Formula  Space group  Functional  Remark  Result  expt.
GaBP2  #115  GGA-PBEsol  -  G_VRH 81.05 GPa; aggregate Young's modulus Y (VRH) 197.8 GPa; elastic tensor component C11 234.8 GPa; elastic tensor component C12 37.88 GPa; elastic tensor component C13 73.11 GPa  -
Li2MgAg3  #164  PET-OMAD-S (machine-learned potential)  -  G_VRH 16.45 GPa; aggregate Young's modulus Y (VRH) 44.84 GPa; ω_max(Γ) of the simulation cell 361.7 1/cm; formation energy referenced to the Pm-3m phases of MgAg and LiAg 1.612 meV/atom; Voigt-Reuss-Hill Poisson ratio ν_VRH 0.363; speed of sound (longitudinal, polycrystalline) 3.499 km/s  -
CaMgSi2O6  #148  GGA-PBEsol  -  G_VRH 77.70 GPa; aggregate Young's modulus Y (VRH) 195.1 GPa; elastic tensor component C11 360.7 GPa; elastic tensor component C12 90.90 GPa; elastic tensor component C13 32.64 GPa  CaMgSi2O6 (C2/c): shear modulus = 72.7 GPa (Brillouin scattering); CaMgSi2O6 (diopside, C2/c): Young's modulus = 170 GPa (sintered bioceramic)
WTe2  #160  rev-vdW-DF2  -  G_VRH 28.90 GPa; aggregate Young's modulus Y (VRH) 69.71 GPa; elastic tensor component C11 130.9 GPa; elastic tensor component C12 27.13 GPa; elastic tensor component C13 14.74 GPa  WTe2 (Pmn21): Young's modulus = 149.1 GPa (monolayer)
Hf  #191  PET-OMat-S (machine-learned potential)  -  G_VRH 51.94 GPa; aggregate Young's modulus Y (VRH) 132.1 GPa; elastic tensor component C11 173.5 GPa; elastic tensor component C12 73.81 GPa; elastic tensor component C13 38.45 GPa; elastic tensor component C33 217.4 GPa  Hf (P63/mmc): Young's modulus = 136.31 GPa (294 K); Hf (hcp, P63/mmc): shear modulus = 56 GPa (polycrystal, 298 K)
TiWC  #160  MACE-MPA-0 (machine-learned potential)  doubtful: the cell is unstable against strain in DFT  G_VRH 37.80 GPa; aggregate Young's modulus Y (VRH) 107.1 GPa; elastic tensor component C11 382.6 GPa; elastic tensor component C12 168.1 GPa; elastic tensor component C13 133.0 GPa; elastic tensor component C33 320.8 GPa  -
Ta2VN3  #187  PET-MAD-S 1.6 (machine-learned potential)  -  G_VRH 235.3 GPa; aggregate Young's modulus Y (VRH) 558.9 GPa; elastic tensor component C11 593.9 GPa; elastic tensor component C12 154.2 GPa; elastic tensor component C13 107.3 GPa; elastic tensor component C33 769.9 GPa  -
HfNbC2  #164  SevenNet-l3i5 (machine-learned potential)  -  G_VRH 138.4 GPa; aggregate Young's modulus Y (VRH) 352.2 GPa; elastic tensor component C11 456.8 GPa; elastic tensor component C12 136.3 GPa; elastic tensor component C13 137.3 GPa; elastic tensor component C33 602.9 GPa  -
Cs2PdC2  #164  GGA-PBEsol  -  G_VRH 13.14 GPa; aggregate Young's modulus Y (VRH) 34.79 GPa; elastic tensor component C11 33.66 GPa; elastic tensor component C12 18.11 GPa; elastic tensor component C13 10.03 GPa; elastic tensor component C33 226.7 GPa  -
HfScCo4Si4  Cmmm  PET-OMAD-S (machine-learned potential)  -  G_VRH 99.01 GPa; aggregate Young's modulus Y (VRH) 250.2 GPa; ω_max(Γ) of the simulation cell 513.5 1/cm; formation energy referenced to the I4/mmm phases of ScCo2Si2 and HfCo2Si2 -1.684 meV/atom; Voigt-Reuss-Hill Poisson ratio ν_VRH 0.263; speed of sound (longitudinal, polycrystalline) 6.521 km/s  -
Hf2ZrC3  #139  PET-OMAD-S (machine-learned potential)  -  G_VRH 150.8 GPa; aggregate Young's modulus Y (VRH) 369.2 GPa; elastic tensor component C11 419.5 GPa; elastic tensor component C12 167.7 GPa; elastic tensor component C13 83.08 GPa; elastic tensor component C33 504.3 GPa  -
B1 SrTe  -  GGA-PBEsol  -  G_VRH 21.78 GPa; aggregate Young's modulus Y (VRH) 54.30 GPa; elastic tensor component C11 86.28 GPa; elastic tensor component C12 10.37 GPa; elastic tensor component C44 14.76 GPa; ω_max(Γ) of the simulation cell 128.0 1/cm  -
AgAuSn  #160  PET-MAD-S 1.6 (machine-learned potential)  -  G_VRH 15.44 GPa; aggregate Young's modulus Y (VRH) 43.31 GPa; elastic tensor component C11 79.01 GPa; elastic tensor component C12 60.43 GPa; elastic tensor component C13 82.76 GPa; elastic tensor component C33 136.2 GPa  -
ZrTaN2  #187  PET-OMat-S (machine-learned potential)  -  G_VRH 152.6 GPa; aggregate Young's modulus Y (VRH) 390.0 GPa; elastic tensor component C11 522.4 GPa; elastic tensor component C12 177.2 GPa; elastic tensor component C13 176.9 GPa; elastic tensor component C33 526.0 GPa  -
monoclinic HfO2  #14  GGA-PBEsol  -  G_VRH 104.8 GPa; aggregate Young's modulus Y (VRH) 268.2 GPa; v_t (polycrystal) 3.186 km/s; θ_D from elastic constants 471.1 K  shear modulus = 109.2 GPa (powder, sonic resonance at room temperature), Young's modulus = 283.6 GPa (powder, sonic resonance at room temperature), Debye temperature = 484 K (polycrystal, from elastic constants, from sonic-resonance elastic moduli)
KSbO3  #148  PET-OMAD-S (machine-learned potential)  -  G_VRH 32.33 GPa; aggregate Young's modulus Y (VRH) 83.70 GPa; elastic tensor component C11 162.3 GPa; elastic tensor component C12 75.91 GPa; elastic tensor component C13 26.39 GPa; elastic tensor component C33 83.84 GPa  -